GGA-PBEsol predicts that the (100) surface of LaYV2O8 (I-4m2) (7.3 Å film) has a computed bandgap of 3.13 eV.

Experiment gives bulk GaAs0.25Sb0.75 (alloy, F-43m) a band gap of 0.68 eV (polycrystal, 300 K, optical). r²SCAN predicts that the ordered GaAs0.25Sb0.75 (010) surface (Cm) (6.4 Å film) has a computed bandgap of 0.28 eV.

r2SCAN+D3(BJ) gives LuOBiS2 (P4/nmm) a computed bandgap of 1.00 eV.

Measurements on bulk LaAlO3 (R-3c) find a band gap of 5.6 eV (single crystal, optical measurement). HSE06@PBE gives the (100) surface of LaAlO3 (lanthanum aluminate) (I4/mcm) (5.4 Å film) a computed bandgap of 5.32 eV.

HSE06@PBE predicts that Al3GaP3As (Cm) has a computed bandgap of 2.19 eV.

PBE+D3 predicts that the (11-20) surface of Mg2ZnS3 (P-3m1) (3.6 Å film) has a computed bandgap of 2.03 eV.

r²SCAN gives the SnPbSTe (11-20) surface (R3m) (6.6 Å film) a computed bandgap of 0.57 eV.

WC gives the In2CO (11-20) surface (R3m) (5.5 Å film) a computed bandgap of 0.00 eV.

GGA-PBEsol predicts that TaPb2SiGe4 (P-42m) has a computed bandgap of 0.00 eV.

HSE06@PBE predicts that the Cs2PtC2 (11-20) surface (P-3m1) (8.6 Å film) has a computed bandgap of 1.35 eV.

When ZrS2 (phase not stated) is measured, the band gap is 1.68 eV (single crystal, 298 K, indirect, E perpendicular to c, optical transmission). GGA-PBEsol gives ZrS2 (zirconium disulfide) (P21/c) a computed bandgap of 0.48 eV.

r²SCAN gives the ordered InP0.5Sb0.5 (11-20) surface (P3m1) (8.7 Å film) a computed bandgap of 1.41 eV.

HSE06@PBE predicts that ordered Si0.5Sn0.5 (P63mc) has a computed bandgap of 0.68 eV.

In experiments on ZrTiO4 (alloy, Pbcn), the band gap is 3.65 eV (diffuse reflectance at room temperature). GGA-PBE gives ZrTiO4 (Pmc21) a computed bandgap of 2.84 eV.

PBE+D3(BJ) gives Bi2Sb2SeSTe4 (Cm) a computed bandgap of 0.30 eV.

LDA predicts that the δ-Pd2Al3 (0001) surface (5.2 Å film) has a computed bandgap of 0.00 eV.

GGA-PBEsol gives the NaLiTi2O4 (010) surface (C2/m) (7.3 Å film) a computed bandgap of 0.00 eV.

In experiments on bulk BiSb3Te6 (alloy, R-3m), the band gap is 0.17 eV (FTIR absorption edge). HSEsol predicts that a 2D sheet of BiSb3Te6 (Pm) (1 layer) has a computed bandgap of 1.09 eV.

r2SCANh gives a 2D sheet of GeSb2Se2Te2 (R3m) (1 layer) a computed bandgap of 0.83 eV.

LDA predicts that a 2D sheet of Fe2PCl (P4mm) (4 layers) (remark: doubtful) has a computed bandgap of 0.00 eV.

As measured, bulk PbSe (NaCl type, Fm-3m) has a band gap of 0.26 eV (at L). LDA predicts that a 2D sheet of PbSe (lead selenide) (Cmcm) (1 layer) (remark: doubtful: the k-points may have missed a band edge, or a crossing of bands) has a computed bandgap of 1.22 eV.

HSE06@PBE gives the ordered Ga0.5Al0.5As (11-20) surface (P3m1) (16.0 Å film) a computed bandgap of 1.77 eV.

When CsCl (Pm-3m) is measured, the band gap is 8.3 eV (CsCl type, mostly low-temperature values). WC predicts that alpha-CsCl (Pm-3m) has a computed bandgap of 5.22 eV.

HSE06@PBE gives MgSO4 (Cmcm) a computed bandgap of 7.84 eV.

GGA-PBEsol predicts that the Zn2Al3 (010) surface (Immm) (7.1 Å film) has a computed bandgap of 0.00 eV.

Experimentally, Na3Sb (hexagonal, Na3As type, P63/mmc) has a band gap of 1.1 eV (n-type). HSE predicts that the hexagonal sodium antimonide (0001) surface (P63/mmc) (4.7 Å film) has a computed bandgap of 1.11 eV.

GGA-PBEsol gives the (001) surface of NaZnF3 (Pnma) (10.8 Å film) a computed bandgap of 3.75 eV.

PBE+D3(BJ) predicts that ordered Bi2S1.5Se1.5 (C2/m) has a computed bandgap of 0.19 eV.

HSE06@PBE predicts that Zr2O2TeS (P21) has a computed bandgap of 2.66 eV.

GGA-PBE predicts that Ge2Si3C3Sn2 (R3m) has a computed bandgap of 0.00 eV.

mBJ gives Rb2SnI6 (Fm-3m) a computed bandgap of 0.55 eV.

GGA-PBE predicts that the L12 NbZn3 (111) surface (Pm-3m) (6.8 Å film) has a computed bandgap of 0.00 eV.